B2 RuHf (-1.5% axial strain in the [111] direction) was studied in GGA-PBEsol, where its density of electronic states g(E) within roughly 0.2 eV on either side of the Fermi level equals 0.231 states/eV per atom, its average Fermi velocity equals 7.230 10⁵ m/s, its energy relative to the unstrained structure equals 2.842 meV/atom and its uniaxial stress σ (positive in tension) equals -3.661 GPa.

Hg2Cd3S5 (Imm2) was studied in HSE, where its computed minimum direct energy gap equals 1.304 eV.

Within r²SCAN, CuYO3 (R-3c) is found to have a refractive index at 589 nm of 1.560, a refractive index at 193 nm of 2.266 and a k at 193 nm of 0.300.

Within rVV10, C6H2B2Cl2O4 (P-1) (at a pressure of 4 GPa) is found to have a computed VBM–CBM gap of 2.85 eV.

Within HSE06+D3(BJ), TaWNb2S8 (P3m1) is found to have a computed VBM–CBM gap of 0.00 eV.

Within GGA-PBEsol, Al8PAs5Sb2 (R3m) (biaxially strained by +0.5% in the (11-20) plane) (remark: doubtful) is found to have an electron effective mass m* of 0.34 m_0.

MoFe2 (P63/mmc) (biaxially strained by +0.75% in the (11-20) plane) was studied in EAM (force field), where its atomic volume equals 13.3 Å³ per atom.

Within PBEsol+D3, InSeBr (P63mc) (remark: doubtful: the cell is unstable against strain in DFT) is found to have a second-order elastic constant C44 of 11.30 GPa and a Poisson's ratio (Voigt–Reuss–Hill average) of 0.300.

Within r²SCAN, MgYNi4 (F-43m) is found to have a density of electronic states g(E) within roughly 0.2 eV on either side of the Fermi level of 0.760 states/eV per atom.

Ga2SeTe2 (Imm2) (+0.75% axial strain in the [100] direction) was studied in M06, where its computed minimum direct energy gap equals 2.550 eV. As measured, unstrained Ga2SeTe2 (defect zincblende, vacancies without long-range order, F-43m) has a band gap of 1.27 eV (optical transmission and reflectance).

cubic perovskite NbKO3 was studied in HISS, where its computed VBM–CBM gap equals 3.54 eV.

SnAg2BeS4 (I-42m) was studied in GGA-PBEsol, where its atomic volume equals 20.5 Å³ per atom.

Within HSE12s+SOC, MoTa2Se4Te2 (P3m1) (biaxially strained by +1.5% in the (0001) plane) is found to have a density of electronic states g(E) within roughly 0.2 eV on either side of the Fermi level of 0.411 states/eV per atom.

Within MACE-MPA-0 (machine-learned potential), Hg3Zn2CdS3Se3 (Cm) is found to have a frequency of the lowest Γ-point optical mode (negative values denote imaginary frequencies) of 19.31 cm^-1.

Pt3PdCo4 (Cm) (+2.25% shear deformation between [100] and [010]) was studied in GGA-PBEsol, where its average nearest-neighbor distance ⟨dNN⟩ equals 2.466 angstrom, its shortest Pt nearest-neighbour distance equals 2.575 angstrom and its longest Pt bond length in the first coordination shell equals 2.892 angstrom.

Within r²SCAN, HfCs2Br5I (I4mm) ((110) plane strained biaxially by +2%, remaining dimensions unchanged) is found to have a computed minimum direct energy gap of 3.197 eV.

C32H22CuN8O4S4 (P1) (at a pressure of 4 GPa) was studied in rVV10, where its highest spin magnetic moment among all atomic sites equals 0.320 μB.

Within r²SCAN, Pt6CaB2 (P6/mmm) (at a pressure of 3 GPa) is found to have a density of electronic states g(E) within roughly 0.2 eV on either side of the Fermi level of 0.282 states/eV per atom.

Within r2SCAN+D3(BJ), C9H5N (P-1) (at a pressure of 3 GPa) is found to have a length of lattice vector a of 3.485 angstrom, a unit-cell parameter b of 8.318 angstrom, a unit-cell parameter c of 9.926 angstrom, a volumetric mass density of 1.541 g/cc, an average nearest-neighbor distance ⟨dNN⟩ of 1.145 angstrom and a shortest H nearest-neighbour distance of 1.078 angstrom.

C28H24N2O4Te4 (P-1) was studied in r2SCAN+rVV10, where its electron effective mass m* equals 0.82 m_0.

RbVS2 (R-3m) was studied in GGA-PBEsol (remark: without LO-TO splitting), where its maximum zone-center phonon frequency (no LO-TO splitting) equals 300 cm^-1.

Within HSE, Pd3PtFe4 (P4/mmm) (using the Fe4CoPd3 cell parameters) is found to have a density of electronic states g(E) within roughly 0.2 eV on either side of the Fermi level of 0.419 states/eV per atom, a spin polarization around the Fermi energy of -58.89 % and a highest spin magnetic moment among all atomic sites of 3.466 μB.

Within r²SCAN, Au2InPd7Sn2 (Cm) is found to have a density of electronic states g(E) within roughly 0.4 eV on either side of the Fermi level of 0.399 states/eV per atom.

Within rev-vdW-DF2, MoSr3O6 (C2/m) is found to have a computed minimum direct energy gap of 2.496 eV.

PtPdNi2SiGe3 (Pm) (-0.8% uniaxial strain along [001]) was studied in r²SCAN, where its longest Ge bond length in the first coordination shell equals 2.776 angstrom and its mean transverse normal strain equals 0.269 %.

Within RPA@r2SCAN, SrPbPBr (R3m) is found to have a formation energy from the elements of -1.28 eV per atom.

Sn2TiBaO6 (P4mm) (using the BaZrSn2O6 cell parameters) was studied in PBEsol+U, where its computed minimum direct energy gap equals 1.944 eV.

Ca3Al2In4 (C2/m) was studied in HSEsol, where its density of electronic states g(E) within roughly 0.2 eV on either side of the Fermi level equals 0.315 states/eV per atom.

Within r²SCAN, CdAg2SiS2Se2 (C2) is found to have a reciprocal of the direction-averaged inverse hole effective mass of 1.019 m_0.

Al4In3As4P3 (R3m) was studied in SevenNet-0 (machine-learned potential) (remark: without LO-TO splitting), where its maximum zone-center phonon frequency (no LO-TO splitting) equals 390 cm^-1.

Within GGA-PBEsol, GaMnSi (Pnma) is found to have an elastic Debye temperature θD of 626.1 K.

Within r²SCAN, PbSi6C3Ge4 (R3m) is found to have a volumetric mass density of 4.750 g/cc, an average nearest-neighbor distance ⟨dNN⟩ of 2.112 angstrom, a length of lattice vector a of 3.663 angstrom, a unit-cell parameter c of 63.38 angstrom and an average distance from the Pb site to its 3 nearest neighbors of 2.284 angstrom.